Simulation summary

trirutile cobalt(II) antimonate by HSEsol => spin moment of Co 2.61 μB [experimental value: ordered moment 3.3 μB (powder, for Co, neutron diffraction)]
Co3Al2Si3O12 (Ia-3d) by GGA-PBE => spin moment of Co 2.55 μB
CoGa₃ (P4₂/mnm) by r²SCAN+rVV10 => spin moment of Co 0.00 μB
CoTiO3 (R-3) by RPBE => spin moment of Co 2.46 μB [experimental value: ordered moment 3.08 μB (ilmenite, for Co, 1.5 K, neutron powder diffraction)]
Ba₂CoWO₆ (Fm3̄m) by HSEsol => spin moment of Co 2.65 μB [experimental value: ordered moment 2 μB (for Co, at 2 K, by neutron diffraction, on a powder)]
Heusler Co₂VGa by HSE06+D3 => spin moment of Co 1.45 μB, spin moment of V 0.52 μB
Co4Nb2O9 (P-3c1) by HSE => spin moment of Co 2.62 μB [experimental value: ordered moment 2.52 μB (trigonal, for Co, neutron diffraction)]
cubic cobalt diselenide by GGA-PBEsol => spin moment of Co 0.00 μB
B2 CoAl (Pm-3m) by PBE0 => spin moment of Co 1.33 μB
LaCoGe₃ (I4mm) by HSE06+D3 => spin moment of Co 0.00 μB
Co2B (I4/mcm) by BLYP => spin moment of Co 1.11 μB [experimental value: ordered moment 0.764 μB (for Co, saturation magnetization)]
α-cobalt diiodide by r²SCAN+rVV10 => spin moment of Co 2.50 μB
Na₇Co₂O₆ (C2/c) by r²SCAN+D4 => spin moment of Co 2.48 μB, spin moment of O 0.26 μB
cobalt(II) niobate (Pbcn) by PBE0 => spin moment of Co 2.63 μB
trirutile cobalt(II) tantalate by revPBE+D3 (remark: D3 may have made this false) => spin moment of Co 2.49 μB
full-Heusler Co₂FeGa by revPBE => spin moment of Co 1.23 μB, spin moment of Fe 2.81 μB